DFT results

| formula | symmetry | case | functional | remark | result | experiment |
|---|---|---|---|---|---|---|
| (10-10)-oriented NiAs-type SnCu surface | P6_3/mmc | 10.6 Å slab | PBE+D3(BJ) | - | mean density of states in a window of roughly ±0.2 eV centred on EF 0.459 states/eV per atom | - |
| (111)-oriented L12 Pt3Fe surface | - | 4.5 Å slab | DFT (PBEsol) | not the ground state | mean density of states in a window of roughly ±0.2 eV centred on EF 1.183 states/eV per atom; degree of spin polarisation around EF -25.62 %; maximum site-projected spin moment 3.229 Bohr magnetons | - |
| Nb4CrN5 | I4/mmm | (001) surface, 11.0 Å film | DFT (r2SCAN) | not the ground state | mean density of states in a window of roughly ±0.2 eV centred on EF 0.404 states/eV per atom; degree of spin polarisation around EF 15.77 %; maximum site-projected spin moment 2.537 Bohr magnetons | - |
| (010)-oriented NbV surface | Cmmm | 13.9 Å slab | DFT (PBEsol) | - | mean density of states in a window of roughly ±0.2 eV centred on EF 1.425 states/eV per atom | - |
| B2 RuAl | Pm-3m | - | PW91 | - | mean density of states in a window of roughly ±0.2 eV centred on EF 0.776 states/eV per atom; mean Fermi velocity ⟨vF⟩ 5.643 10⁵ m/s | - |
| NbS2 | P-3m1 | free-standing 2D crystal, layer number N = 1 | rSCAN | - | mean density of states in a window of roughly ±0.2 eV centred on EF 0.574 states/eV per atom | - |
| (010)-oriented Fe2CoPt surface | Immm | 6.4 Å slab | DFT (r2SCAN) | - | mean density of states in a window of roughly ±0.2 eV centred on EF 0.719 states/eV per atom; degree of spin polarisation around EF -61.85 %; maximum site-projected spin moment 3.192 Bohr magnetons | - |
| (11-20)-oriented ordered Ta0.5Nb0.5N surface | P-6m2 | 8.9 Å slab | DFT (PBEsol) | - | mean density of states in a window of roughly ±0.2 eV centred on EF 0.365 states/eV per atom | - |
| PtSeTe | Cm | - | DFT (r2SCAN) | - | mean density of states in a window of roughly ±0.2 eV centred on EF 0.336 states/eV per atom | - |
| CoNiCu | I4mm | - | DFT (PBEsol) | - | mean density of states in a window of roughly ±0.2 eV centred on EF 0.907 states/eV per atom; mean Fermi velocity ⟨vF⟩ 3.111 10⁵ m/s; degree of spin polarisation around EF -64.54 %; maximum site-projected spin moment 1.680 Bohr magnetons | - |
| IrAsI | P3m1 | - | optB88-vdW | - | mean density of states in a window of roughly ±0.2 eV centred on EF 0.583 states/eV per atom; mean Fermi velocity ⟨vF⟩ 4.164 10⁵ m/s | - |
| MoC | P63/mmc | (10-10) surface, 5.0 Å film | DFT (PBE) | - | mean density of states in a window of roughly ±0.2 eV centred on EF 0.807 states/eV per atom | - |
| (11-20)-oriented MnSb surface | P6_3/mmc | 4.0 Å slab | DFT (PBE) | - | mean density of states in a window of roughly ±0.2 eV centred on EF 0.614 states/eV per atom; degree of spin polarisation around EF -6.48 %; maximum site-projected spin moment 3.161 Bohr magnetons | - |
| (001)-oriented Tc surface | Fm-3m | 3.9 Å slab | DFT-LDA | - | mean density of states in a window of roughly ±0.2 eV centred on EF 1.288 states/eV per atom | - |
| (11-20)-oriented Li4Mg2AuGa surface | R3m | 9.2 Å slab | RPBE+D3 | doubtful | mean density of states in a window of roughly ±0.2 eV centred on EF 0.416 states/eV per atom | - |
| PtNiAl2 | Pmmm | (110) surface, 6.4 Å film | LDA (VWN) | doubtful | mean density of states in a window of roughly ±0.2 eV centred on EF 0.479 states/eV per atom | - |
| LaGaAl | - | (100)-cut slab, around 13 Å in thickness, indices relative to the ordered structure's axes, outermost Al exchanged for In | vdW-DF-C09 | - | mean density of states in a window of roughly ±0.2 eV centred on EF 0.941 states/eV per atom | - |
| L12 MnPt3 | - | - | DFT (PBEsol) | - | mean density of states in a window of roughly ±0.2 eV centred on EF 0.815 states/eV per atom; mean Fermi velocity ⟨vF⟩ 4.066 10⁵ m/s; degree of spin polarisation around EF 29.48 %; maximum site-projected spin moment 3.695 Bohr magnetons | ordered moment 3.6 μB (for Mn, 77 K, neutron diffraction with magnetization) |
| TiMo | Cmmm | - | DFT-LDA | - | mean density of states in a window of roughly ±0.2 eV centred on EF 1.060 states/eV per atom; mean Fermi velocity ⟨vF⟩ 4.970 10⁵ m/s | - |
| Cu | Fm-3m | (110) surface, 5.0 Å film | DFT-LDA | doubtful | mean density of states in a window of roughly ±0.2 eV centred on EF 0.342 states/eV per atom | - |
| (010)-oriented PdNiGeSi surface | Pmn2_1 | 11.1 Å slab | DFT (PBE) | - | mean density of states in a window of roughly ±0.2 eV centred on EF 0.454 states/eV per atom | - |
| ZrCuSi2 | P4/nmm | - | DFT (PBE) | - | mean density of states in a window of roughly ±0.2 eV centred on EF 0.405 states/eV per atom | - |
| Hf3CN2 | Immm | - | DFT-LDA | - | mean density of states in a window of roughly ±0.2 eV centred on EF 0.256 states/eV per atom | - |
| Zr2CN | P4/mmm | (110) surface, 7.0 Å film | DFT (PBE) | - | mean density of states in a window of roughly ±0.2 eV centred on EF 0.280 states/eV per atom | - |